Calculations on SnAlMg2 (space group I4/mmm, No. 139) with DFT (r2SCAN) yield a lattice constant a of 4.376 Å, a lattice constant c of 8.733 Å, a density of 3.858 g/cm³ and a mean distance to the nearest neighbour of 3.091 Å.
Calculations on delafossite AgAlO2 (space group R-3m) with hybrid DFT (HSE06) yield a lattice constant a of 2.889 Å, a lattice constant c of 18.33 Å, a density of 6.273 g/cm³ and a mean distance to the nearest neighbour of 1.966 Å. In the lab, it shows a = 2.89, c = 18.27 Å.
With r2SCAN+D3(BJ), we obtain for ZrHf2SeTe5 (space group P3m1, No. 156) a lattice constant a of 3.936 Å, a lattice constant c of 20.04 Å, a density of 7.199 g/cm³, a mean distance to the nearest neighbour of 2.841 Å, a shortest distance from Se to its first shell of neighbours of 2.685 Å and a longest distance from Se to its first shell of neighbours of 2.685 Å.
Calculations on InAl2As3 (space group Imm2) (at 1 GPa) with DFT (r2SCAN) yield a lattice constant a of 4.088 Å, a lattice constant b of 12.27 Å, a lattice constant c of 5.792 Å, a density of 4.500 g/cm³, a mean distance to the nearest neighbour of 2.469 Å and a shortest distance from As to its first shell of neighbours of 2.439 Å.
With DFT (r2SCAN), we obtain for Ta2HfN (space group P4/nmm, No. 129) (at a pressure of 6 GPa) a lattice constant a of 3.260 Å, a lattice constant c of 11.08 Å, a density of 15.63 g/cm³, a mean distance to the nearest neighbour of 2.297 Å, a shortest distance from N to its first shell of neighbours of 2.121 Å and a longest distance from N to its first shell of neighbours of 2.306 Å.
With DFT (r2SCAN), we obtain for scheelite-type VLuO4 a lattice constant a of 4.970 Å, a lattice constant c of 10.99 Å, a density of 7.093 g/cm³ and a mean distance to the nearest neighbour of 1.820 Å. As measured, VLuO4 (zircon-type, I41/amd) has a density of 6.266 g/cm³ (single crystal, 296 K, X-ray density, single-crystal X-ray diffraction).
Calculations on Al2GaN3 (space group Imm2, No. 44) (uniaxially strained by +0.75% along [001]) with DFT (r2SCAN) yield a lattice constant a of 3.113 Å, a lattice constant b of 9.340 Å, a lattice constant c of 4.442 Å, a density of 4.261 g/cm³, a mean distance to the nearest neighbour of 1.898 Å and a shortest distance from Ga to its first shell of neighbours of 1.949 Å.
With DFT (r2SCAN), we obtain for InZnSr4 (space group P4/mmm, No. 123) (uniaxially strained by -2.4% along [001]) a lattice constant a of 4.036 Å, a lattice constant c of 14.22 Å, a density of 3.804 g/cm³, a mean distance to the nearest neighbour of 3.427 Å, a shortest distance from Zn to its first shell of neighbours of 3.382 Å and a longest distance from Zn to its first shell of neighbours of 3.382 Å.
Calculations on PtTiSSe3 (space group Pm, No. 6) ((100) in-plane biaxial strain of +0.75%) with r2SCAN+D3(BJ) yield a lattice constant a of 5.841 Å, a lattice constant b of 3.610 Å, a lattice constant c of 6.000 Å, a density of 6.720 g/cm³, a mean distance to the nearest neighbour of 2.426 Å and a shortest distance from Ti to its first shell of neighbours of 2.296 Å.
With DFT (r2SCAN), we obtain for LaCa4B3O10 (space group Cm, No. 8) (at a pressure of 5 GPa) a lattice constant a of 8.033 Å, a lattice constant b of 15.80 Å, a lattice constant c of 3.576 Å, a density of 3.670 g/cm³, a mean distance to the nearest neighbour of 1.672 Å and a shortest distance from Ca to its first shell of neighbours of 2.250 Å. Measurements on LaCa4B3O10 (Cm) find a = 8.168, b = 16.081, c = 3.63 Å (X-ray diffraction, on the paper's own axes).
Calculations on orthorhombic BaSi2 (space group Pnma, No. 62) ((010) in-plane biaxial strain of -1.6%) with DFT (r2SCAN) yield a lattice constant a of 8.904 Å, a lattice constant b of 6.824 Å, a lattice constant c of 11.41 Å, a density of 3.707 g/cm³, a mean distance to the nearest neighbour of 2.720 Å and a shortest distance from Si to its first shell of neighbours of 2.380 Å. Measurements on BaSi2 (Pnma) find a = 8.92, b = 6.75, c = 11.57 Å (diffraction, on the paper's own axes). Measurements on unstrained BaSi2 (orthorhombic BaSi2 type, Pnma) find a density of 3.68 g/cm³.
With DFT (r2SCAN), we obtain for RuAsSe (space group P21/c) a lattice constant a of 6.104 Å, a lattice constant b of 6.088 Å, a lattice constant c of 6.173 Å, a density of 7.989 g/cm³, a mean distance to the nearest neighbour of 2.448 Å and a β of the conventional cell of 112.5 °. Experimentally, it has a density of 8.11 g/cm³ (arsenopyrite type, 298 K, X-ray density).
With DFT (r2SCAN), we obtain for ordered Sc0.5In0.25Ga0.25N (space group P3m1, No. 156) (uniaxially strained by +1.6% along [0001]) a lattice constant a of 3.446 Å, a lattice constant c of 10.94 Å, a density of 4.877 g/cm³, a mean distance to the nearest neighbour of 2.058 Å, a shortest distance from In to its first shell of neighbours of 2.134 Å and a longest distance from In to its first shell of neighbours of 2.213 Å.
Calculations on NaRbSe (space group P4/nmm, No. 129) with hybrid DFT (HSE06) yield a lattice constant a of 4.878 Å, a lattice constant c of 7.884 Å, a density of 3.318 g/cm³ and a mean distance to the nearest neighbour of 3.125 Å.
Calculations on ordered Ge0.5Si0.5C (space group P-6m2, No. 187) (at a pressure of 3 GPa) with r2SCAN+D3(BJ) yield a lattice constant a of 3.135 Å, a lattice constant c of 6.486 Å, a density of 3.753 g/cm³, a mean distance to the nearest neighbour of 1.810 Å, a shortest distance from Ge to its first shell of neighbours of 1.810 Å and a longest distance from Ge to its first shell of neighbours of 1.810 Å.
Calculations on ZrSnO4 (space group I-4m2) (+0.8% biaxial strain in the (001) plane) with DFT (r2SCAN) yield a lattice constant a of 4.005 Å, a lattice constant c of 10.63 Å, a density of 5.333 g/cm³, a mean distance to the nearest neighbour of 2.071 Å, a shortest distance from Zr to its first shell of neighbours of 2.080 Å and a longest distance from Zr to its first shell of neighbours of 2.165 Å.
Calculations on monoclinic H2CdO2 ((001) in-plane biaxial strain of +1%) with DFT (r2SCAN) yield a lattice constant a of 6.640 Å, a lattice constant b of 10.33 Å, a lattice constant c of 3.419 Å, a density of 4.837 g/cm³, a mean distance to the nearest neighbour of 1.230 Å and a shortest distance from Cd to its first shell of neighbours of 2.258 Å. As measured, H2CdO2 (Cm) has b = 10.223 Å (X-ray diffraction, on the paper's own axes). As measured, unstrained H2CdO2 (γ, Cm) has a density of 4814 kg/m³, or 4.814 g/cm³ (293 K).
Calculations on LaCo3Pd2 (space group Cmmm) (-2% uniaxial strain along [010]) with DFT (r2SCAN) yield a lattice constant a of 5.562 Å, a lattice constant b of 8.576 Å, a lattice constant c of 4.090 Å, a density of 8.999 g/cm³, a mean distance to the nearest neighbour of 2.528 Å and a shortest distance from Co to its first shell of neighbours of 2.343 Å.
Calculations on Ca5SrO6 (space group C2/m, No. 12) with DFT (r2SCAN) yield a lattice constant a of 5.954 Å, a lattice constant b of 10.31 Å, a lattice constant c of 5.949 Å, a density of 3.703 g/cm³, a mean distance to the nearest neighbour of 2.378 Å and a β of the conventional cell of 109.5 °.
With DFT (r2SCAN), we obtain for VTiSi (space group P4/nmm, No. 129) a lattice constant a of 3.524 Å, a lattice constant c of 6.941 Å, a density of 4.890 g/cm³ and a mean distance to the nearest neighbour of 2.537 Å.
With DFT (PBEsol), we obtain for HgHBr (space group P1, No. 1) a lattice constant a of 4.003 Å, a lattice constant b of 4.004 Å, a density of 5.663 g/cm³, a mean distance to the nearest neighbour of 2.053 Å and a mean distance from Hg to its 4 nearest neighbours of 2.749 Å.
With r2SCAN+D3(BJ), we obtain for Nb2TiPtS8 (space group P3m1, No. 156) a lattice constant a of 3.425 Å, a lattice constant c of 22.78 Å, a density of 4.916 g/cm³, a mean distance to the nearest neighbour of 2.438 Å, a shortest distance from Nb to its first shell of neighbours of 2.482 Å and a longest distance from Nb to its first shell of neighbours of 2.484 Å.
With DFT (r2SCAN), we obtain for ordered CdS0.75Se0.25 (space group P-4m2, No. 115) a lattice constant a of 4.204 Å, a lattice constant c of 11.87 Å, a density of 4.948 g/cm³ and a mean distance to the nearest neighbour of 2.562 Å.
Calculations on Ta2CSe2 (space group R-3m) with r2SCAN+D3(BJ) yield a lattice constant a of 3.319 Å, a lattice constant c of 27.19 Å, a density of 10.21 g/cm³ and a mean distance to the nearest neighbour of 2.383 Å.